First-principles data

Q: What does DFT (r2SCAN) give for B12AsP (R3m)?
A: The average κ_L at 300 K is 138.0 W/(m·K), the lattice contribution to the thermal conductivity normal to the c axis at 300 K is 142.3 W/(m·K), the c-axis lattice thermal conductivity at 300 K is 129.5 W/(m·K) and the average lattice thermal conductivity of the isotopically pure crystal at 300 K is 150.4 W/(m·K).

Task: estimate the PET-OMat-S (machine-learned potential) result for ordered Sn0.25Si0.75 (P-3m1) (at 3 GPa).
Answer: average κ_L at 300 K 34.76 W/(m·K), lattice contribution to the thermal conductivity normal to the c axis at 300 K 39.03 W/(m·K), c-axis lattice thermal conductivity at 300 K 26.21 W/(m·K) and average lattice thermal conductivity of the isotopically pure crystal at 300 K 37.54 W/(m·K)

Task: estimate the PET-MAD-S 1.6 (machine-learned potential) result for wurtzite ZnS.
Answer: average κ_L at 300 K 41.90 W/(m·K), lattice contribution to the thermal conductivity normal to the c axis at 300 K 41.38 W/(m·K), c-axis lattice thermal conductivity at 300 K 42.94 W/(m·K) and average lattice thermal conductivity of the isotopically pure crystal at 300 K 47.19 W/(m·K)
Experimentally, ZnS (cubic, F-43m) has a thermal conductivity of 0.27 W/(cm K) (300 K). Experimentally, ZnS (wurtzite, P63mc) has a thermal conductivity of 27 W/(m K) (in the basal plane). Experimentally, ZnS (zincblende, F-43m) has a thermal conductivity of 0.264 W/(cm K) (273 K).

Q: What does PET-OMat-S (machine-learned potential) give for ordered Sc0.25Ga0.25Al0.5N (Cmmm) (at 4 GPa)?
A: The average κ_L at 300 K is 12.75 W/(m·K) and the average lattice thermal conductivity of the isotopically pure crystal at 300 K is 12.82 W/(m·K).

Q: What does PET-OMAD-S (machine-learned potential) give for Al2CO (I-42d) (+2% uniaxial strain along [100])?
A: The average κ_L at 300 K is 37.37 W/(m·K), the lattice contribution to the thermal conductivity normal to the c axis at 300 K is 36.22 W/(m·K), the c-axis lattice thermal conductivity at 300 K is 39.68 W/(m·K) and the average lattice thermal conductivity of the isotopically pure crystal at 300 K is 37.43 W/(m·K).

Task: estimate the PET-OMAD-S (machine-learned potential) result for ZrSnO4 (C2/c).
Answer: average κ_L at 300 K 6.411 W/(m·K) and average lattice thermal conductivity of the isotopically pure crystal at 300 K 6.461 W/(m·K)

Q: What does DFT-PBEsol give for ordered Sc0.25In0.25Al0.5N (R-3m) (at 7.5 GPa) (remark: doubtful: the k-mesh, or the interpolation on it, may be too coarse)?
A: The average κ_L at 300 K is 15.82 W/(m·K), the c-axis lattice thermal conductivity at 300 K is 9.429 W/(m·K) and the average lattice thermal conductivity of the isotopically pure crystal at 300 K is 15.84 W/(m·K).

Task: estimate the PET-MAD-S 1.6 (machine-learned potential) result for sinoite (Si2N2O) (-0.8% biaxial strain in the (100) plane).
Answer: average κ_L at 300 K 82.02 W/(m·K) and average lattice thermal conductivity of the isotopically pure crystal at 300 K 83.38 W/(m·K)

Q: What does PET-MAD-S 1.6 (machine-learned potential) give for LaSF (P6_3/mmc)?
A: The average κ_L at 300 K is 3.491 W/(m·K), the lattice contribution to the thermal conductivity normal to the c axis at 300 K is 3.852 W/(m·K), the c-axis lattice thermal conductivity at 300 K is 2.769 W/(m·K) and the average lattice thermal conductivity of the isotopically pure crystal at 300 K is 3.494 W/(m·K).

Task: estimate the DFT (r2SCAN) result for CdTe (P4_2/mnm).
Answer: average κ_L at 300 K 1.880 W/(m·K), c-axis lattice thermal conductivity at 300 K 2.256 W/(m·K) and average lattice thermal conductivity of the isotopically pure crystal at 300 K 1.893 W/(m·K)
Experimentally, CdTe (cubic, F-43m) has a thermal conductivity of 6.3 W/(m K) (300 K). Experimentally, CdTe (zincblende, F-43m) has a thermal conductivity of 0.0628 W/(cm K) (approximate).

Q: What does DFT (r2SCAN) give for Pb3CdSTe3 (Amm2) (remark: doubtful)?
A: The average κ_L at 300 K is 0.841 W/(m·K) and the average lattice thermal conductivity of the isotopically pure crystal at 300 K is 0.845 W/(m·K).

Task: estimate the PET-OMAD-S (machine-learned potential) result for LiYSe2 (R-3m).
Answer: average κ_L at 300 K 2.344 W/(m·K), lattice contribution to the thermal conductivity normal to the c axis at 300 K 2.883 W/(m·K), c-axis lattice thermal conductivity at 300 K 1.264 W/(m·K) and average lattice thermal conductivity of the isotopically pure crystal at 300 K 2.371 W/(m·K)

Task: estimate the DFT (r2SCAN) result for cubic CdF2 (remark: doubtful: two programs disagree under PBEsol).
Answer: average κ_L at 300 K 5.068 W/(m·K) and average lattice thermal conductivity of the isotopically pure crystal at 300 K 5.086 W/(m·K)
Measurements on CdF2 (Fm-3m) find a thermal conductivity of 4.4 W/(m K) (300 K, steady-state longitudinal heat flow).

Q: What does PET-OMAD-S (machine-learned potential) give for AlB3N4 (P-43m) (+1.5% uniaxial strain along [111])?
A: The average κ_L at 300 K is 122.9 W/(m·K), the lattice contribution to the thermal conductivity normal to the c axis at 300 K is 126.6 W/(m·K), the c-axis lattice thermal conductivity at 300 K is 115.4 W/(m·K) and the average lattice thermal conductivity of the isotopically pure crystal at 300 K is 129.5 W/(m·K).

Q: What does DFT (r2SCAN) give for tetragonal SiS2?
A: The average κ_L at 300 K is 14.97 W/(m·K), the lattice contribution to the thermal conductivity normal to the c axis at 300 K is 13.40 W/(m·K), the c-axis lattice thermal conductivity at 300 K is 18.09 W/(m·K) and the average lattice thermal conductivity of the isotopically pure crystal at 300 K is 15.24 W/(m·K).

Q: What does PET-OMAD-S (machine-learned potential) give for ordered MgS0.2Se0.8 (Immm) (at 6 GPa)?
A: The average κ_L at 300 K is 10.50 W/(m·K) and the average lattice thermal conductivity of the isotopically pure crystal at 300 K is 10.84 W/(m·K).

Q: What does DFT (r2SCAN) give for ordered Mg0.25Cd0.5Hg0.25S (Amm2) (remark: doubtful)?
A: The average κ_L at 300 K is 2.376 W/(m·K) and the average lattice thermal conductivity of the isotopically pure crystal at 300 K is 2.414 W/(m·K).

Task: estimate the DFT (r2SCAN) result for TiIrZnAl (F-43m) (remark: doubtful).
Answer: average κ_L at 300 K 8.224 W/(m·K) and average lattice thermal conductivity of the isotopically pure crystal at 300 K 8.449 W/(m·K)

Task: estimate the DFT-PBEsol result for rock-salt MgTe.
Answer: average κ_L at 300 K 5.651 W/(m·K) and average lattice thermal conductivity of the isotopically pure crystal at 300 K 5.771 W/(m·K)

Task: estimate the PET-OMAD-S+D3(BJ) (machine-learned potential) result for MgZn2O3 (P3m1) (+2% biaxial strain in the (0001) plane).
Answer: average κ_L at 300 K 33.59 W/(m·K), lattice contribution to the thermal conductivity normal to the c axis at 300 K 36.80 W/(m·K), c-axis lattice thermal conductivity at 300 K 27.16 W/(m·K) and average lattice thermal conductivity of the isotopically pure crystal at 300 K 36.05 W/(m·K)

Task: estimate the DFT (r2SCAN) result for ordered MgSe0.5Te0.5 (R-3m) (at 2 GPa) (remark: doubtful).
Answer: average κ_L at 300 K 3.472 W/(m·K), lattice contribution to the thermal conductivity normal to the c axis at 300 K 3.295 W/(m·K), c-axis lattice thermal conductivity at 300 K 3.828 W/(m·K) and average lattice thermal conductivity of the isotopically pure crystal at 300 K 3.534 W/(m·K)

Q: What does DFT (r2SCAN) give for wurtzite AlP (P6_3mc)?
A: The average κ_L at 300 K is 98.74 W/(m·K), the lattice contribution to the thermal conductivity normal to the c axis at 300 K is 101.6 W/(m·K), the c-axis lattice thermal conductivity at 300 K is 93.10 W/(m·K) and the average lattice thermal conductivity of the isotopically pure crystal at 300 K is 98.74 W/(m·K).
In the lab, AlP (F-43m) shows a thermal conductivity of 0.9 W/(cm K) (300 K). In the lab, AlP (zincblende, F-43m) shows a thermal conductivity of 90 W/(m K) (298 K) and a thermal conductivity of 0.9 W/(cm K).

Q: What does DFT (r2SCAN) give for InGaZnO4 (R3m) (+1% biaxial strain in the (0001) plane)?
A: The average κ_L at 300 K is 20.77 W/(m·K), the lattice contribution to the thermal conductivity normal to the c axis at 300 K is 22.21 W/(m·K), the c-axis lattice thermal conductivity at 300 K is 17.90 W/(m·K) and the average lattice thermal conductivity of the isotopically pure crystal at 300 K is 21.16 W/(m·K).

Q: What does PET-OMAD-S (machine-learned potential) give for rhombohedral perovskite KNbO3?
A: The average κ_L at 300 K is 8.312 W/(m·K), the lattice contribution to the thermal conductivity normal to the c axis at 300 K is 8.614 W/(m·K), the c-axis lattice thermal conductivity at 300 K is 7.711 W/(m·K) and the average lattice thermal conductivity of the isotopically pure crystal at 300 K is 8.355 W/(m·K).
Measurements on KNbO3 (orthorhombic, Amm2) find a thermal conductivity of 4 W/(m K).

Q: What does DFT-PBEsol give for KIrSe2 (R-3m) (remark: doubtful: two programs disagree under PBEsol)?
A: The average κ_L at 300 K is 6.133 W/(m·K), the lattice contribution to the thermal conductivity normal to the c axis at 300 K is 8.188 W/(m·K), the c-axis lattice thermal conductivity at 300 K is 2.022 W/(m·K) and the average lattice thermal conductivity of the isotopically pure crystal at 300 K is 6.236 W/(m·K).

Task: estimate the PET-OMat-S (machine-learned potential) result for LaYO3 (P-3m1).
Answer: average κ_L at 300 K 2.091 W/(m·K), lattice contribution to the thermal conductivity normal to the c axis at 300 K 2.190 W/(m·K), c-axis lattice thermal conductivity at 300 K 1.894 W/(m·K) and average lattice thermal conductivity of the isotopically pure crystal at 300 K 2.092 W/(m·K)

Task: estimate the PET-OMAD-S (machine-learned potential) result for Mg2GeO4 (Fd-3m).
Answer: average κ_L at 300 K 31.77 W/(m·K) and average lattice thermal conductivity of the isotopically pure crystal at 300 K 33.22 W/(m·K)

Q: What does PET-MAD-S 1.6 (machine-learned potential) give for InGa2PAs2 (P3m1)?
A: The average κ_L at 300 K is 16.69 W/(m·K), the lattice contribution to the thermal conductivity normal to the c axis at 300 K is 18.73 W/(m·K), the c-axis lattice thermal conductivity at 300 K is 12.60 W/(m·K) and the average lattice thermal conductivity of the isotopically pure crystal at 300 K is 16.86 W/(m·K).

Task: estimate the PET-OMAD-S (machine-learned potential) result for SrBe2PAs (I4mm) (remark: doubtful).
Answer: average κ_L at 300 K 3.667 W/(m·K), lattice contribution to the thermal conductivity normal to the c axis at 300 K 4.583 W/(m·K), c-axis lattice thermal conductivity at 300 K 1.835 W/(m·K) and average lattice thermal conductivity of the isotopically pure crystal at 300 K 3.671 W/(m·K)

Task: estimate the PET-OMAD-S (machine-learned potential) result for CuAu-I ordered InGaAs2 (P-4m2).
Answer: average κ_L at 300 K 15.81 W/(m·K), lattice contribution to the thermal conductivity normal to the c axis at 300 K 16.39 W/(m·K), c-axis lattice thermal conductivity at 300 K 14.65 W/(m·K) and average lattice thermal conductivity of the isotopically pure crystal at 300 K 15.87 W/(m·K)
Experimentally, In0.5Ga0.5As (alloy, F-43m) has a thermal conductivity of 0.05 W/(cm K) (polycrystal, lattice part, minimum of the alloy series).

Q: What does PET-OMat-S (machine-learned potential) give for Mg4Zn3O7 (I4/mmm) (-3% biaxial strain in the (001) plane)?
A: The average κ_L at 300 K is 8.421 W/(m·K), the lattice contribution to the thermal conductivity normal to the c axis at 300 K is 10.70 W/(m·K) and the average lattice thermal conductivity of the isotopically pure crystal at 300 K is 8.692 W/(m·K).

Q: What does DFT (r2SCAN) give for Mg6ZnO7 (Immm)?
A: The average κ_L at 300 K is 21.68 W/(m·K) and the average lattice thermal conductivity of the isotopically pure crystal at 300 K is 22.81 W/(m·K).